Calculated properties

SCAN predicts that Al5In2P3As4 (No. 160) (4 GPa) has a hole eff. mass (directional harmonic avg.) of 0.283 m0.

MACE-MPA-0 (machine-learned potential) gives BiBa2SbO2Te3 (No. 8) a lowest zone-centre optic mode frequency (negative when imaginary) of 44.26 cm^-1.

HISS predicts that NbRu4Al3 (Cmmm) has a N(E) within ~0.2 eV of EF of 0.210 states/eV per atom.

r2SCAN+rVV10 gives PbGe6Se3Te4 (R3m) an atomic volume of 26 Å³/atom.

SevenNet-0 (machine-learned potential) predicts that AlScCd4O7 (No. 194) has an atomic volume of 14 Å³/atom.

r²SCAN gives a 2D sheet of Sn2TiSe6 (+4% in-plane biaxial strain) an electron affinity of 5.9 eV.

MS1 predicts that TaNbW2Co8 (P3m1) has a computed bandgap energy of 0.0 eV.

LDA predicts that chlorine (Cl) (No. 64) (1.5 GPa) has an atomic volume of 20 Å³/atom. Experimentally, Cl (Cmce) at ambient pressure has a volume of 29.05 Å³/atom (diffraction).

r2SCAN+D3(BJ)-ATM predicts that TaHf2Te6 (No. 12) has a formation enthalpy of -0.8 eV per atom.

SCAN predicts that L12 Cu3Ag (Pm-3m) has a N(E) within ~0.2 eV of EF of 0.326 states/eV per atom and an avg. Fermi velocity vF of 9.261 10⁵ m/s.

mBEEF gives AuGe4 (No. 68) a N(E) within ~0.2 eV of EF of 0.377 states/eV per atom.

r²SCAN predicts that Ba3As2S8 (No. 164) (+1.5% biaxial strain in (0001), no Poisson relaxation) has a computed minimum direct energy gap of 1.662 eV.

TASK predicts that ordered Pt2AuSe1.5S1.5 (No. 156) has a N(E) within ~0.4 eV of EF of 0.259 states/eV per atom.

LDA (VWN) predicts that Ni5Si (No. 65) (spin-paired calculation) has a computed bandgap energy of 0.0 eV.

GGA-PBEsol gives Ni3Pt2 (No. 139) (at the lattice parameters of Pt2Ag3) an average distance from each atom to its closest neighbor of 2.629 Å and a mean distance d_avg of the 12 nearest atoms from the Ni site of 2.920 Å.

SevenNet-l3i5 (machine-learned potential) predicts that Zn2MgSe2Te (No. 156) has a formation enthalpy of -0.8 eV per atom.